Calculated properties

copper zinc silicon sulfide [Pmn21] by hybrid DFT (HSE06) => calculated minimum direct band gap 2.68 eV; vs experiment: smallest direct gap 3.32 eV (wurtz-stannite, 300 K)
CuCd2AlTe4 [I-42m] by hybrid DFT (HSE06) => calculated minimum direct band gap 1.84 eV, bandgap calculated with spin–orbit coupling (SOC) 1.58 eV
Ag2GeTe2S [Cmc21] by hybrid DFT (HSE06) => calculated minimum direct band gap 0.86 eV, bandgap calculated with spin–orbit coupling (SOC) 0.57 eV
ilmenite-type magnesium metagermanate [R-3] by hybrid DFT (HSE06) => calculated minimum direct band gap 6.14 eV, bandgap calculated with spin–orbit coupling (SOC) 6.01 eV; vs experiment: MgGeO3 (Pbca): optical gap 5.68 eV (polycrystal, 295 K, diffuse reflectance)
orthorhombic perovskite bismuth indate [Pna21] by DFT (r2SCAN) => calculated minimum direct band gap 3.58 eV
CdInAsS [R3m] by hybrid DFT (HSE06) => calculated minimum direct band gap 0.92 eV, bandgap calculated with spin–orbit coupling (SOC) 0.79 eV
La7Ga16OsO36 [Cm] by hybrid DFT (HSE06) => calculated minimum direct band gap 2.28 eV
Tl2ZrTe3 [P21/m] by hybrid DFT (HSE06) => calculated minimum direct band gap 0.50 eV, bandgap calculated with spin–orbit coupling (SOC) 0.31 eV
molybdenum sulfide selenide [Pnma] by hybrid DFT (HSE06) => calculated minimum direct band gap 1.91 eV
Bi2Sb2Te3Se3 [R3m] by hybrid DFT (HSE06) => calculated minimum direct band gap 0.54 eV, bandgap calculated with spin–orbit coupling (SOC) 0.06 eV
Bi2Ga4S9 [P21/m], no spin by r2SCAN+rVV10 => calculated minimum direct band gap 1.73 eV
strontium hexafluorosilicate [Fm-3m] by hybrid DFT (HSE06) => calculated minimum direct band gap 9.36 eV, bandgap calculated with spin–orbit coupling (SOC) 9.35 eV
TiSn2O6 [Cmmm] by hybrid DFT (HSE06) => calculated minimum direct band gap 3.33 eV
Cd2Sn2AsP3 [C2] by hybrid DFT (HSE06) => calculated minimum direct band gap 0.91 eV, bandgap calculated with spin–orbit coupling (SOC) 0.88 eV
BiSb3Te3S3 [Cm] by hybrid DFT (HSE06) => calculated minimum direct band gap 0.55 eV
ZrSn2O6 [Pbcn] by hybrid DFT (HSE06) => calculated minimum direct band gap 4.33 eV, bandgap calculated with spin–orbit coupling (SOC) 4.33 eV